Computed values

With PW91, we obtain for TaNb2CN2 (space group P-6m2) (+4.5% biaxial strain in the (0001) plane) a DOS near E<sub>F</sub> (about ±0.2 eV) of 0.443 states/eV per atom.

With LAK, we obtain for Pt<sub>2</sub>AgTi (space group P4/mmm) a calculated energy band gap of 0.0 eV.

Calculations on AgAlTe<sub>2</sub> (silver aluminum telluride) (space group R-3m) with PBE yield a DOS near E<sub>F</sub> (about ±0.2 eV) of 0.358 states/eV per atom and a mean magnitude of the group velocity on the Fermi surface of 5.153 10⁵ m/s.

Calculations on WSSe (space group P-6m2) (lattice fixed to that of ReSSe) with rVV10 yield a calculated energy band gap of 0.8 eV. Experiment gives WSSe (P3m1) an optical gap of 1.89 eV (film, 1 layer, 4 K, reflectance contrast and photoluminescence).

With PET-OMat-S (machine-learned potential), we obtain for SnTaCa<sub>2</sub>O<sub>6</sub> (space group P4/mmm) (pressurized to 2.5 GPa) a V/N of 13 Å3/atom.

With PET-OMat-S (machine-learned potential), we obtain for FeCo2Cu (space group P4/mmm) a Voigt–Reuss–Hill shear modulus of 76.68 GPa, an E<sub>Hill</sub> of 200.6 GPa, an elastic tensor component C<sub>11</sub> of 240.9 GPa, an elastic tensor component C<sub>12</sub> of 132.6 GPa, an elastic tensor component C<sub>13</sub> of 153.3 GPa and an elastic tensor component C<sub>33</sub> of 205.2 GPa.

Calculations on alpha-LiGaO2 (space group R-3m) (+2.4% uniaxial strain along [11-20], other dimensions held) with PBEsol yield a lowest zone-center optical phonon frequency (negative if imaginary) of 188.4 1/cm, a mean electronic dielectric constant ε<sub>∞</sub> of 3.776 and a zero-frequency electronic refractive index (directional average) of 1.943. In the lab, unstrained LiGaO2 (Pna21) shows an electronic permittivity of 2.99 (along a, spectroscopic ellipsometry) and a refractive index of 1.7604 (single crystal, at 660 nm, greatest principal value).

With HSE06@PBE, we obtain for ZrGeO<sub>4</sub> (zirconium germanate) (space group I-4m2) (biaxially strained by +1.5% in the (110) plane) a calculated energy band gap of 4.5 eV.

With PET-MAD-S 1.6 (machine-learned potential), we obtain for Ca<sub>2</sub>PbF<sub>6</sub> (space group P-3m1) a formation enthalpy of -3.7 eV per atom.

With PBEsol, we obtain for LaB<sub>6</sub> (lanthanum hexaboride) (space group Pm-3m) a unit-cell parameter a of 4.131 Å, a ρ<sub>calc</sub> of 4.800 g/cc and an average nearest-neighbor distance ⟨d<sub>NN</sub>⟩ of 1.847 Å. As measured, it has a = 4.153 Å (cubic, CsCl type) and a density of 4.72 g/cm³ (cubic, CsCl type).

Calculations on Ni4Al2BiSb (space group Pm) with AM05 yield a formation enthalpy of -0.2 eV per atom.

With PET-OMat-S (machine-learned potential), we obtain for LiFe6Ge4 (space group R-3m) (+0.75% biaxial strain in the (0001) plane) an E<sub>strain</sub> of 1.303 meV/atom and a mean in-plane stress σ<sub>∥</sub> (positive = tensile) of 2.121 GPa.

Calculations on Mn<sub>7</sub>Y<sub>2</sub>Ba<sub>4</sub>O<sub>15</sub> (space group Cmmm) with PBE+U yield a magnetic moment of 1.1 μ_B/atom.

With LDA, we obtain for TaSi (space group P63/mmc) (at 4.5 GPa) a unit-cell parameter a of 4.287 Å, a cell length c of 4.885 Å, a ρ<sub>calc</sub> of 8.928 g/cc, an average nearest-neighbor distance ⟨d<sub>NN</sub>⟩ of 2.443 Å, a shortest Si–X distance (X in the first shell) of 2.443 Å and a longest Si bond length in the first coordination shell of 2.475 Å.

With PBE+D4+U, we obtain for AlCuF<sub>4</sub> (space group Cmmm) an electron effective mass m* of 0.58 m_e.

With HSE06, we obtain for high-temperature clinopyroxene CrLiSi<sub>2</sub>O<sub>6</sub> (ferromagnetically ordered) a highest spin moment of any atom of 2.865 μ_B. Measurements on CrLiSi2O6 (P21/c) find an ordered moment of 2.06 μB (for Cr, by neutron diffraction).